Simulation summary

crystal, space group, system, functional, remark, result, expt.
Ru3Si2Ta2, R3m, "Ni_Ru defect (site 1 of 3), 1 in 12", DD-RSH-CAM, "doubtful: a hybrid seldom loses a moment, so this one has probably kept a false state from its start", calculated largest gap near EF 0.503 eV; calculated energy separation between the highest filled and lowest empty states 0.000 eV; net magnetic moment of the simulation cell (spin only) 0.001 μB; maximum atom-resolved spin moment 0.053 μB, -
CoIrGeSi3, Cm, -, DFT-PBEsol, -, atomic volume 14.3 Å³/atom, -
AsAuCa2O6, C2/m, -, DFT (r2SCAN), -, calculated band gap 2.24 eV, -
Ba2Sc2O5, Pbam, "Cs substituting for Ba, 1 in 8", r2SCAN+rVV10, -, energy of substitution 4.84 eV, -
AgAsNi2O6, R3, "Zn_Ag defect, 1 in 4", DFT (r2SCAN), -, energy of substitution -3.27 eV, -
Cs4FeO3, P-1, "Au substituting for Fe, 1 in 4", hybrid DFT (HSE06), -, "lattice parameter a 7.380 Å; unit-cell parameter b 7.136 Å; lattice constant c 10.18 Å; doped-site bond distance d_avg, averaged over the 3 nearest neighbours 2.457 Å; relative change in volume per atom 5.022 %", -
CoCr7Mo2Sc2, Pm, far pair, TM, -, D(E) averaged from about 0.4 eV below to about 0.4 eV above EF 1.045 states/eV per atom, -
La2GaAl2Ge, P-6m2, "(11-20) surface, 6.5 Å film", DFT (r2SCAN), -, surface formation energy 1.25 J/m², -
Ag4Ca3Pd4Sr, Pmm2, -, DFT-PBEsol, -, bulk modulus B 85 GPa, -
CaIn2PbBr6, R3, -, DFT (LDA), doubtful: it includes the strain energy of another functional's geometry, ΔHf -1.32 eV/atom, -
(110) Au4BiPd5 surface, P4/mmm, 7.1 Å film, hybrid DFT (HSE06), -, calculated band gap 0.00 eV, -
(010) Ga3InPSb3 surface, P1, 6.4 Å film, DFT (r2SCAN), -, E_vac − E_CBM 4.64 eV, -
NbO4V, P2/c, -, DFT-PBEsol, -, ΔHf -2.55 eV/atom, -
Hf5S3Se5Te2, P3m1, "Br_Se defect (site 2 of 5), 1 in 15", r2SCAN+D3(BJ), -, "lattice parameter a 3.747 Å; lattice constant c 31.25 Å; doped-site bond distance d_avg, averaged over the 3 nearest neighbours 2.794 Å; relative change in volume per atom -0.113 %", -
MgNbPd6, P4/mmm, "V_Pd× defect (next to 4 Mg and 8 Pd), 32-atom cell", DFT (r2SCAN), -, D(E) averaged from about 0.4 eV below to about 0.4 eV above EF 0.427 states/eV per atom, -
GaAlBSb3, Imm2, -, PET-OMAD-S (machine-learned potential), -, atomic volume 24.8 Å³/atom, -
ZrNbSn2Te4Se4, Pm, -, r2SCAN+D3(BJ), -, atomic volume 28.9 Å³/atom, -
Hf2ZrIrN, Cmcm, "Pb substituting for Ir, 1 in 6", AM05, -, D(E) averaged from about 0.4 eV below to about 0.4 eV above EF 0.573 states/eV per atom, -
Ga2Ir2MgSc, -, "(11-20)-oriented film, about 9 Å thick, with In for the outermost Ga", hybrid DFT (HSE06), -, calculated band gap 0.00 eV, -
(100) LuSn2Zn surface, P4/nmm, 4.3 Å film, vdW-DF2, -, electron work function 4.35 eV, -
HfNi2ZnAl4, I4/mmm, -, DFT (r2SCAN), -, lattice parameter a 3.971 Å; lattice constant c 14.40 Å, -
Nb8CN3, P-3m1, "neutral N vacancy (site 1 of 2), 48-atom cell, from the pure elements", hybrid DFT (HSE06), doubtful: it includes the strain energy of another functional's geometry, E_f 3.50 eV, -
InSbSeTe2, -, 2D sheet, DFT (r2SCAN), doubtful, E_vac − E_CBM 4.86 eV, -
(11-20) NiPd surface, P3m1, 6.6 Å film, hybrid DFT (HSE06), -, electron work function 4.46 eV, -
(001) Cl4Gd2S surface, C2/c, 10.3 Å film, DFT-PBEsol, -, surface formation energy 0.60 J/m², -
Pd9Sb2Ta, P4/mmm, "Ta_Sb× defect, 24-atom cell, from the pure elements", hybrid DFT (HSE06), doubtful: it includes the strain energy of another functional's geometry, E_f 0.38 eV, -
InGaAl2N4, C2/m, "(010) surface, 6.0 Å film", DFT-PBEsol, -, electron work function 4.70 eV, -
Ca2Pd4Ge3Si, P-4m2, "neutral Pd vacancy (site 3 of 3), 30-atom cell", DFT (r2SCAN), -, mean radial shift ⟨Δr⟩ of the defect's first neighbours (negative if inward) -0.264 Å; displacement d_max of the most displaced host atom 0.583 Å, -
(0001) Nb2Ta6Ti surface, P-3m1, 17.0 Å film, HSEsol, -, calculated band gap 0.00 eV, -
TiNiSb, F-43m, -, DFT (r2SCAN), -, lattice parameter a 5.910 Å; density ρ 7.345 g/cm³; nearest-neighbor distance averaged over all atoms 2.559 Å; shortest interatomic distance d_min 2.559 Å, a = 5.878 Å (diffraction)
La2Ir3Hg, R-3m, -, hybrid DFT (HSE06), -, calculated band gap 0.00 eV, -
AsGa2Ti6, P-62m, "Li_Ga defect, 25% Li", revTPSS, -, D(E) averaged from about 0.4 eV below to about 0.4 eV above EF 1.027 states/eV per atom, -